Relaxed structures from a DFT study of SiGe (F-43m) with Mn on 1.56% of the Si sites (3.7×10²⁰ cm⁻³); ordered alloy, periodic array of neutral dopants, at the undoped r2SCAN lattice

They can include metastable forms, forms that only their symmetry keeps from distorting, and reference structures, such as a clean host or a free molecule. Many lattices were held, and may come from another functional.

A doped cell (64 Ge, 1 Mn and 63 Si atoms, net moment 3 μB), relaxed in r2SCAN on the undoped crystal's lattice:
128
Lattice="0 11.0936 11.0936 11.0936 0 11.0936 11.0936 11.0936 0" pbc="T T T"
Ge 0 0 0
Ge 2.773 2.773 0
Ge 5.548 5.546 0
Ge 8.321 8.321 0
Si 1.386 1.387 1.387
Si 4.16 4.16 1.386
Si 6.934 6.934 1.386
Si 9.706 9.708 1.387
Ge 2.773 0 2.773
Ge -0.002 2.774 2.774
Ge 5.547 2.773 2.773
Ge 2.774 5.546 2.774
Ge 8.32 5.547 2.773
Ge 5.548 8.32 2.774
Ge 11.094 8.321 2.773
Ge 8.319 11.096 2.774
Si 4.16 1.386 4.16
Si 1.385 4.16 4.16
Si 6.933 4.16 4.16
Si 4.16 6.934 4.16
Si 9.707 6.934 4.16
Si 6.933 9.708 4.16
Si 12.48 9.707 4.157
Si 9.711 12.476 4.164
Ge 5.548 0 5.546
Ge 2.774 2.774 5.546
Ge 8.32 2.773 5.547
Ge -0.002 5.546 5.546
Ge 5.547 5.547 5.547
Ge 11.093 5.546 5.546
Ge 2.773 8.321 5.548
Ge 8.319 8.32 5.546
Ge 13.861 8.326 5.547
Ge 5.548 11.096 5.546
Ge 11.1 11.088 5.547
Ge 8.348 13.839 5.575
Si 6.934 1.386 6.934
Si 4.16 4.16 6.934
Si 9.707 4.16 6.934
Si 1.386 6.933 6.933
Si 6.933 6.934 6.934
Si 12.481 6.932 6.932
Si 4.161 9.708 6.933
Si 9.705 9.708 6.932
Si 15.255 9.706 6.932
Si 6.938 12.476 6.937
Si 12.48 12.482 6.932
Si 9.711 15.249 6.937
Ge 8.321 0 8.321
Ge 5.548 2.774 8.32
Ge 11.094 2.773 8.321
Ge 2.773 5.548 8.321
Ge 8.319 5.546 8.32
Ge 13.861 5.547 8.326
Ge 0 8.32 8.32
Ge 5.546 8.321 8.321
Ge 11.093 8.32 8.32
Ge 16.64 8.326 8.326
Ge 2.774 11.094 8.32
Ge 8.321 11.088 8.326
Ge 13.867 11.094 8.32
Ge 5.548 13.868 8.318
Ge 11.1 13.867 8.326
Ge 8.319 16.64 8.318
Si 9.706 1.387 9.708
Si 6.933 4.16 9.708
Si 12.48 4.157 9.707
Si 4.161 6.933 9.708
Si 9.705 6.932 9.708
Si 15.255 6.932 9.706
Si 1.387 9.707 9.707
Si 6.93 9.707 9.707
Si 12.48 9.707 9.707
Si 18.03 9.707 9.707
Si 4.161 12.481 9.706
Si 9.705 12.482 9.706
Si 15.255 12.482 9.708
Si 6.933 15.254 9.706
Si 12.48 15.257 9.707
Si 9.706 18.026 9.706
Ge 8.319 2.774 11.096
Ge 5.548 5.546 11.096
Ge 11.1 5.547 11.088
Ge 2.774 8.32 11.094
Ge 8.321 8.326 11.088
Ge 13.867 8.32 11.094
Ge 5.546 11.093 11.093
Ge 11.093 11.094 11.094
Ge 16.64 11.088 11.088
Ge 8.319 13.868 11.094
Ge 13.861 13.867 11.088
Ge 11.094 16.641 11.093
Si 9.711 4.164 12.476
Si 6.938 6.937 12.476
Si 12.48 6.932 12.482
Si 4.161 9.706 12.481
Si 9.705 9.706 12.482
Si 15.255 9.708 12.482
Si 6.933 12.48 12.48
Si 12.481 12.482 12.482
Si 18.023 12.476 12.476
Si 15.25 15.249 12.476
Si 9.707 15.254 12.48
Si 12.481 18.026 12.481
Ge 8.348 5.575 13.839
Ge 16.612 13.839 13.839
Ge 5.548 8.318 13.868
Ge 11.1 8.326 13.867
Ge 8.319 11.094 13.868
Ge 13.861 11.088 13.867
Ge 11.093 13.868 13.868
Ge 13.869 16.64 13.868
Si 9.711 6.937 15.249
Si 15.25 12.476 15.249
Si 6.933 9.706 15.254
Si 12.48 9.707 15.257
Si 9.707 12.48 15.254
Si 12.482 15.254 15.254
Mn 18.027 15.254 15.254
Si 15.25 18.031 15.258
Ge 8.319 8.318 16.64
Ge 11.094 11.093 16.641
Ge 13.869 13.868 16.64
Ge 16.612 16.669 16.669
Si 9.706 9.706 18.026
Si 12.481 12.481 18.026
Si 15.25 15.258 18.031
Si 18.023 18.031 18.031
